Melting point: calculated and measured

B2 YAu (Pm-3m): calculated: PBEsol 1812 K | lab: 1873 K (B2)
β-CoAl: calculated: PBEsol 2207 K; r²SCAN 2380 K | lab: 1628 °C, or 1901 K (congruent); 1918 K
TiSb2 (I4/mcm): calculated: PET-MAD, by thermodynamic integration, by a universal potential 1285 K | lab: 1010 °C, or 1283 K (incongruent, peritectic, thermal analysis)
hexagonal close-packed Re: calculated: r²SCAN 2731 K; PBEsol 3150 K | lab: 3180 °C, or 3453 K (approximate); 3170 °C, or 3443 K (hcp); 3185 °C, or 3458 K; 3186 °C, or 3459 K (hcp)
FeGa3 (P42/mnm): calculated: PET-OMat, by thermodynamic integration, by a universal potential 1119 K | lab: 824 °C, or 1097 K (CoGa3 type, incongruent (peritectic)); 834 °C, or 1107 K (incongruent)
chalcopyrite ZnSnAs2 (I-42d): calculated: PBEsol 758.1 K | lab: 1050 K; 775 °C, or 1048 K (incongruent); 1051 K; 773 °C, or 1046 K (chalcopyrite)
SrGa2 (P6/mmm): calculated: PBEsol 1201 K | lab: 1045 °C, or 1318 K (congruent, thermal analysis)
rutile MgF2 (P42/mnm): calculated: r²SCAN 1514 K | lab: 1263 °C, or 1536 K (sellaite); 1528 K; 1261 °C, or 1534 K (tetragonal); 1240 °C, or 1513 K
CsCl-type ScCu: calculated: PBEsol 1397 K | lab: 1399 K (B2)
InCl (Cmcm): calculated: r²SCAN 371.7 K | lab: 498 K; 498.1 K (CRC Handbook value)
chalcopyrite AgGaTe2: calculated: r²SCAN 927 K; PBEsol 788.5 K | lab: 717 °C, or 990 K; 950 K (chalcopyrite)
YGa2 (P6/mmm): calculated: PBEsol 1552 K | lab: 1623 K (congruent melting)